DFT results

Tl2Ag2ZrTe4 (space group C222) was studied in HSE06, where its calculated VBM–CBM gap equals 1.47 eV.
Within HSE06, SrCa₂H₄Te (space group P4mm) is found to have a calculated VBM–CBM gap of 1.50 eV.
MoCoP₂ (space group P6₃/mmc) was studied in r2SCAN, where its calculated VBM–CBM gap equals 0.00 eV.
Within r2SCAN, BaCl₂·2H₂O (space group C2/c) is found to have a calculated VBM–CBM gap of 5.94 eV.
Within HSE06, YBr₃ (space group P6₃/mmc) is found to have a calculated VBM–CBM gap of 4.35 eV.
ordered CoGe₀.₅Si₀.₅ (space group P2₁) was studied in r2SCAN, where its calculated VBM–CBM gap equals 0.00 eV.
CsLiTeO₄ (space group I4̄) was studied in HSE06, where its calculated VBM–CBM gap equals 5.00 eV.
K2Si4S9 (space group P1) was studied in HSE06, where its calculated VBM–CBM gap equals 3.61 eV.
Within r2SCAN, PdBe₃B (space group R3m) is found to have a calculated VBM–CBM gap of 0.00 eV.
Mo₂CoB₂ (space group P4/mbm) was studied in r2SCAN, where its calculated VBM–CBM gap equals 0.00 eV.
Within HSE06, BrF₂ (space group C2) is found to have a calculated VBM–CBM gap of 3.62 eV.
Within HSE06, YAcS3 (space group Cmcm) is found to have a calculated VBM–CBM gap of 1.84 eV.
RbAgC₂ (space group P4/mmm) was studied in DD-RSH-CAM with spin-orbit coupling, where its calculated VBM–CBM gap equals 5.04 eV.
Ta3Nb2ReRu4 (space group R-3m) was studied in PBE, where its calculated VBM–CBM gap equals 0.00 eV.
Within HSE06, KLi₂PS₄ (space group I4̄2m) is found to have a calculated VBM–CBM gap of 3.47 eV.
CsTlWO₄ (space group P3̄m1) was studied in HSE06, where its calculated VBM–CBM gap equals 5.20 eV.
Within an optimally tuned hybrid, Al₂Si₄O₁₁ (space group P1) is found to have a calculated VBM–CBM gap of 10.10 eV.
Within HSE06 with spin-orbit coupling, half-Heusler LaPdBi is found to have a calculated VBM–CBM gap of 0.24 eV. In the lab, it shows a band gap of 0.05 eV (polycrystal, Arrhenius slope of high-temperature resistivity).
Within r2SCAN, SrZnCl₄ (space group I4₁/a) is found to have a calculated VBM–CBM gap of 5.19 eV.
TlAuBr₂ (space group I4/mcm) was studied in r²SCAN+rVV10, where its calculated VBM–CBM gap equals 1.51 eV.
Within r2SCAN, KBaRh₄As₄ (space group Cmmm) is found to have a calculated VBM–CBM gap of 0.00 eV.
Mg₂SiS₄ (space group Pnma) was studied in r2SCAN, where its calculated VBM–CBM gap equals 3.71 eV.
Within r2SCAN, Re₃Pt (space group P6₃/mmc) is found to have a calculated VBM–CBM gap of 0.00 eV.
VBr₃ (space group P3̄1m) was studied in r²SCAN+rVV10, where its calculated VBM–CBM gap equals 0.72 eV.